Calculated properties

According to DFT (PBE), Al2PAs (P3m1) (+2.4% biaxial strain in the (11-20) plane) has a V/N of 23 A^3/atom. Measurements on ZrC (Fm-3m) at ambient pressure find a volume of 12.98 Å³/atom (298 K, diffraction). At the DFT (PBEsol) level, rock-salt ZrC (No. 225) (under 6 GPa) shows a V/N of 12 A^3/atom. At the DFT (PBEsol) level, Al2AsSb (P-4m2) (remark: without LO-TO splitting) shows a top zone-centre optical mode of 356 1/cm. As measured, unstrained LiF (Fm-3m) has a thermal conductivity of 17.6 W/(m K) (300 K), a thermal conductivity of 11.3 W/(m K) (300 K) and a thermal conductivity of 0.103 W/(cm K) (single crystal). According to DFT (PBEsol), rock-salt LiF (+2% axial strain in the [001] direction) has a minimum optical phonon frequency ω_min at the Γ point (imaginary modes negative) of 254.8 1/cm, an average κL at 300 K of 11.96 W/m-K, a κL perpendicular to c at 300 K of 12.51 W/m-K, a κL along the c axis at 300 K of 10.85 W/m-K and a directionally averaged lattice thermal conductivity at 300 K without isotope scattering of 12.04 W/m-K. According to PBE0, ordered In0.25Al0.75N (No. 156) has a computed minimum direct band gap of 3.305 eV. Experiment gives ZnS (cubic, F-43m) a thermal conductivity of 27 W/(m K) (single crystal, undoped). Experiment gives unstrained ZnS (zincblende, F-43m) a thermal conductivity of 26.4 W/(m K) (273 K, mineral). At the DFT (PBEsol) level, cubic ZnS (-1% axial strain in the [111] direction) shows a minimum optical phonon frequency ω_min at the Γ point (imaginary modes negative) of 282.2 1/cm, an average κL at 300 K of 41.45 W/m-K, a κL perpendicular to c at 300 K of 42.07 W/m-K, a κL along the c axis at 300 K of 40.23 W/m-K and a directionally averaged lattice thermal conductivity at 300 K without isotope scattering of 48.10 W/m-K. Experiment gives CdGa2S4 (I-4) at ambient pressure a hole mass of 0.59 m_e (single crystal, 10 K, analysis of measured exciton spectra). According to TASK, cadmium thiogallate (CdGa2S4) (under 6 GPa) has a direction-averaged hole mass mh (harmonic mean) of 0.451 mₑ. At the DFT (PBEsol) level, GaBNP (P3m1) shows a direction-averaged hole mass mh (harmonic mean) of 0.392 mₑ, a G_VRH of 120.0 GPa, an aggregate Young's modulus Y (VRH) of 290.4 GPa, an elastic tensor component C11 of 353.6 GPa and an elastic tensor component C12 of 79.40 GPa.